Simulation summary

ScH₂Cl (112̄0) in P6/mmm (7.1 Å slab) was studied in DFT-PBE, where its distance between the film's outermost nuclei equals 6.205 Å and its shortest distance between two atoms equals 1.910 Å.

KAgSiO₃ (001) in C2/c (5.0 Å slab) was studied in DFT-PBE (remark: doubtful: it includes the strain energy of another functional's geometry), where its surface energy equals 0.1 J/m².

Within SevenNet-l3i5 (machine-learned potential), ilmenite-type NiTiO₃ (0001) (4.5 Å slab) is found to have a surface energy of 1.5 J/m².

Within WC, full-Heusler CrCo₂Al (110) (6.0 Å slab) (remark: doubtful) is found to have a net magnetic moment of 0.3 μB per atom.

An isolated sheet of GaS in R3̄m (3L) was studied in PBE0+D3(BJ)-ATM, where its calculated band gap equals 3.4 eV. In the lab, GaS (3-layer polytype, R-3m) shows a band gap of 2.55 eV (film, room-temperature photoluminescence).

Within DFT-PBEsol, the (100) surface of Ni3Sb in Pmmn (6.3 Å film) (remark: doubtful: the k-mesh, or the interpolation on it, may be too coarse) is found to have a density of states within about 0.2 eV of the Fermi level of 0.867 states/eV per atom.

Ti₃CN₂ (101̄0) in P3̄m1 (10.5 Å slab) was studied in DFT (LDA) (remark: doubtful: it includes the strain energy of another functional's geometry), where its surface energy equals 3.5 J/m².

SnSi₅ in I4̄m2 was studied in DFT-PBEsol (remark: without LO-TO splitting), where its highest zone-center phonon frequency equals 477 cm⁻¹.

Within DFT-r2SCAN, ordered LiTa₀.₅Nb₀.₅O₃ in R3̄ is found to have a hole mass (harmonic mean over directions) of 1.723 m_e.

Within DFT-PBEsol, orthorhombic PtSi (010) in Pnma (3.6 Å slab) is found to have a work function of 5.0 eV. Measurements on PtSi (Pnma) find a work function of 4.97 eV.

Within DFT-PBE, the neutral Cu interstitial (Cuᵢ) in InGa₂As₃ in P3m1 (relative to the pure elements, supercell of 24 atoms) (remark: doubtful) is found to have a formation energy of 1.4 eV.

Within PBE+D3(BJ), an isolated sheet of HfSnS₂Se₂ in Pm (1 monolayer) (remark: doubtful) is found to have a work function of 5.8 eV.

trigonal Te (0001) in P3₁21 (11.9 Å slab) was studied in DFT-HSE06, where its electron affinity equals 4.9 eV. When Te (P3121) is measured, the electron affinity is 4.6 eV.

CoWP (010) in Pnma (5.6 Å slab) was studied in DFT-PBE, where its work function equals 4.8 eV.

Within DFT-PBE, α-Zr (0001) (5.2 Å slab) is found to have a surface energy of 1.5 J/m². When Zr (α (hcp), P63/mmc) is measured, the mean surface energy is 1.9 J/m².

A slab cut parallel to the (001) plane of MoSi₂ (thickness ≈ 8 Å, Ge substituted for the outermost Si) was studied in DFT-PBE, where its calculated band gap equals 0.0 eV.

Li₃Cd (110) in Fm3̄m (13.9 Å slab) was studied in DFT-PBEsol, where its surface energy equals 0.7 J/m².

ordered W₀.₅Mo₀.₅Ge₀.₅Si₁.₅ in Amm2 was studied in DFT-PBEsol, where its density of states within about 0.2 eV of the Fermi level equals 0.103 states/eV per atom.

ordered YGa₀.₅Al₀.₅N₂ in Cm was studied in HSE06@PBE, where its calculated smallest direct gap equals 2.501 eV.

Within DFT-PBE, CoPtNi (010) in Imm2 (9.1 Å slab) is found to have a surface energy of 2.2 J/m².

A sheet of HfSSe in P3m1 (5 layers) was studied in PBE+D3(BJ) (remark: doubtful), where its ionization potential equals 5.6 eV.

Li₄SrN₂ in I4₁/amd was studied in MACE-MPA-0+D3(BJ) (machine-learned potential), where its bulk modulus equals 61 GPa.

Within PBE+rVV10L, Ga₂AlSbAs₂ (100) in Imm2 (8.3 Å slab) is found to have an ionization potential of 4.8 eV.

Nb (111) (12.3 Å slab) was studied in PET-OMat-S (machine-learned potential), where its surface energy equals 2.2 J/m². Experimentally, Nb (Im-3m) has a mean surface energy of 2.21 J/m² (at melting point, in vacuum, zero creep).

Within DFT (LDA), the (100) surface of ZrO2 in C2/m (19.0 Å film) is found to have an electron affinity of 3.0 eV. In the lab, ZrO2 (phase not stated) shows an electron affinity of 2.07 eV.

A neutral vacancy on the Ti sublattice (V_Ti) (site 1 of 2) in ordered Hf₀.₂₅Ti₀.₇₅N in R3̄m (32-atom host supercell) was studied in DFT-r2SCAN, where its density of states within about 0.4 eV of the Fermi level equals 0.335 states/eV per atom.

alpha-quartz-type BeF₂ (0001) (8.7 Å slab) was studied in PW91 (remark: doubtful: it includes the strain energy of another functional's geometry), where its surface energy equals 0.8 J/m².

Within DFT-r2SCAN, β-Si₃N₄ (0001) in P6₃/m (7.3 Å slab) (remark: doubtful: it includes the strain energy of another functional's geometry) is found to have a surface energy of 3.0 J/m². Experiment gives Si3N4 (phase not stated) a mean surface energy of 1.8 J/m² (powder, clean, not oxidised).

Within DFT-PBE, C on the N site (C_N) (site 4 of 5) in ordered Sc₀.₄In₀.₄Ga₀.₂N in Cm (1-in-15 replacement) is found to have a calculated widest gap near the Fermi level of 1.369 eV and a calculated gap between filled and empty levels of 0.000 eV.

SnHfO₃ in R3̄ was studied in rev-vdW-DF2, where its volume equals 17 Å³ per atom.

GaAl₂As₂Sb in Cm was studied in DFT-PBE, where its lowest optical phonon at the zone centre (negative if imaginary) equals 69.63 cm⁻¹.

Within DFT-HSE06, I on the Se site (I_Se) (next to 3 Hf) in HfSnSe₄ in P3̄m1 (1-in-16 replacement) is found to have a calculated widest gap near the Fermi level of 0.932 eV and a calculated gap between filled and empty levels of 0.000 eV.